Simulation summary

Within DFT-r2SCAN, monoclinic ZrTi₅N₆ in C2/m is found to have a net spin moment of 0.00 Bohr magnetons per atom. orthorhombic MgTiN₂ in Pnma was studied in DFT-r2SCAN, where its net spin moment equals 0.00 Bohr magnetons per atom. monoclinic Zr₆TaIn₃C₆Bi₂ in P2/m was studied in r²SCAN+rVV10, where its net spin moment equals 0.00 Bohr magnetons per atom. Be2GaGe2N5 in P21 was studied in DFT-r2SCAN, where its net spin moment equals 0.00 Bohr magnetons per atom. orthorhombic RuGa₂ in Fddd was studied in DFT-r2SCAN, where its net spin moment equals 0.00 Bohr magnetons per atom. Within r²SCAN+U, monoclinic Ti₃W₂O₁₂ in C2/m is found to have a net spin moment of 0.00 Bohr magnetons per atom. Within DFT-r2SCAN, trigonal CsCr₆Te₈ in P3̄ is found to have a net spin moment of 1.40 Bohr magnetons per atom. orthorhombic WAs in Pnma was studied in DFT-r2SCAN, where its net spin moment equals 0.00 Bohr magnetons per atom. Within r²SCAN+U, monoclinic NiV₂O₆ in C2/c (remark: the magnetic order is undecided) is found to have a net spin moment of 0.22 Bohr magnetons per atom. monoclinic LaSc₃TaCN₄ in C2/m was studied in DFT-r2SCAN, where its net spin moment equals 0.00 Bohr magnetons per atom. Within DFT-r2SCAN, orthorhombic La₄Ni₃Ir in Imm2 is found to have a net spin moment of 0.00 Bohr magnetons per atom. hexagonal Sc₄AlN₃ in P6₃/mmc was studied in DFT-r2SCAN, where its net spin moment equals 0.00 Bohr magnetons per atom. When Tm (P63/mmc) is measured, the saturation moment per atom is 7.14 μB (low-temperature saturation magnetization). Within DFT-r2SCAN, fcc Tm (remark: 4f moments left out) is found to have a net spin moment of 0.00 Bohr magnetons per atom. Cs2Ag2PdTe3 in P21/m was studied in r²SCAN+rVV10, where its net spin moment equals 0.00 Bohr magnetons per atom. cubic Cu₃Pt₂Ta₂O₁₂ in Pn3̄ was studied in r²SCAN+U (remark: the magnetic order is undecided), where its net spin moment equals 0.16 Bohr magnetons per atom. K3Gd3O5NH in Cmc21 was studied in DFT-r2SCAN (remark: the magnetic order is undecided), where its net spin moment equals 0.00 Bohr magnetons per atom. trigonal Fe₁₀BeSi₆ in P3̄1m was studied in DFT-r2SCAN, where its net spin moment equals 1.04 Bohr magnetons per atom. orthorhombic BaTeSe₃ in Pnma was studied in r²SCAN+rVV10, where its net spin moment equals 0.00 Bohr magnetons per atom. CsKMg2F6 in Cmcm was studied in r²SCAN+rVV10, where its net spin moment equals 0.00 Bohr magnetons per atom. SiS4 in P-4c2 was studied in DFT-r2SCAN, where its net spin moment equals 0.00 Bohr magnetons per atom. Within r²SCAN+rVV10, tetragonal Li₅GaAs₂S in I4̄m2 is found to have a net spin moment of 0.00 Bohr magnetons per atom. Within DFT-r2SCAN, Ba24Zr3TcO31Cl in P4mm is found to have a net spin moment of 0.00 Bohr magnetons per atom. monoclinic GdAg₁₂Cd₁₂Ga₁₁Te₃₆ in Cm was studied in r²SCAN+rVV10 (remark: the magnetic order is undecided), where its net spin moment equals 0.10 Bohr magnetons per atom. rhombohedral Ti₅CN₃ in R3m was studied in DFT-r2SCAN (remark: the magnetic order is undecided), where its net spin moment equals 0.00 Bohr magnetons per atom. Within DFT-r2SCAN, orthorhombic LuBeAlO₄ in Pnma is found to have a net spin moment of 0.00 Bohr magnetons per atom. Within DFT-r2SCAN, triclinic LiCu₄Mg₅(SO₄)₅F₅ in P1̄ is found to have a net spin moment of 0.00 Bohr magnetons per atom. Within DFT-r2SCAN, Fe2AlGe in Fm-3m is found to have a net spin moment of 0.00 Bohr magnetons per atom. Within DFT-r2SCAN, cubic La₃SmSi₄O₅N₆ in P2₁3 (remark: 4f moments left out) is found to have a net spin moment of 0.00 Bohr magnetons per atom. Within DFT-r2SCAN, YSc15SnSi15O56 in P1 is found to have a net spin moment of 0.00 Bohr magnetons per atom. Within r²SCAN+rVV10, cubic La in P4₁32 is found to have a net spin moment of 0.14 Bohr magnetons per atom. Within DFT-HSE06, tetragonal SmZnAsO in P4/nmm (remark: 4f moments left out) is found to have a net spin moment of 0.00 Bohr magnetons per atom. trigonal Sc₆S₇ in P3̄ was studied in r²SCAN+rVV10, where its net spin moment equals 0.00 Bohr magnetons per atom.